Simulation summary

Formula  Symmetry  Functional  Result  measured
Hf₂Ga₃Si  Fddd  r2SCAN  volume per atom 17.3 Å³/atom  -
C₄₀H₆₀N₂O₆  P-1  N12-SX  calculated band gap 1.77 eV  C40H60N2O6 (P-1): optical gap 1.91 eV (film, optical absorption)